Simulation summary

When CoCu2Sr2O2S2 (I4/mmm, No. 139) is calculated with hybrid DFT (HSE06), the ΔH_f is -1.60 eV per atom.
We ran r²SCANh on Ag16Ga7AlB8S32 (I-4) and found that its ΔH_f is -0.53 eV per atom.
We ran DFT (r2SCAN) on ReTa3 (Fm-3m, No. 225) and found that its ΔH_f is -0.25 eV per atom.
We ran DFT (LDA) on Zr3Y5N8 (R-3m, No. 166) and found that its ΔH_f is -2.12 eV per atom.
We ran r²SCAN+rVV10 on Pd3Se2 (R32, No. 155) and found that its ΔH_f is -0.30 eV per atom.
We ran r²SCAN0 on MgSr8Ba7O16 (C2/m, No. 12) (non-spin-polarized) and found that its ΔH_f is -2.78 eV per atom.
When AlFe3Mn4 (Pmmm, No. 47) is calculated with DFT (r2SCAN), the ΔH_f is -0.02 eV per atom.
When Ni5ZrO10B2 (Pnma, No. 62) is calculated with r²SCAN+U, the ΔH_f is -2.07 eV per atom.
We ran DFT (r2SCAN) on γ-CuTi-type AgTi and found that its ΔH_f is -0.06 eV per atom. Experiment gives it a formation enthalpy of -3.199 kJ/mol (powder, direct synthesis calorimetry).
When Zr5S2 (C2/c, No. 15) is calculated with DFT (r2SCAN), the ΔH_f is -1.01 eV per atom.
When Sr2OTe (P4/nmm) is calculated with DFT (r2SCAN), the ΔH_f is -2.51 eV per atom.
When TaCd8Hg7Te8Se8 (P1, No. 1) is calculated with r²SCAN+rVV10, the ΔH_f is -0.35 eV per atom.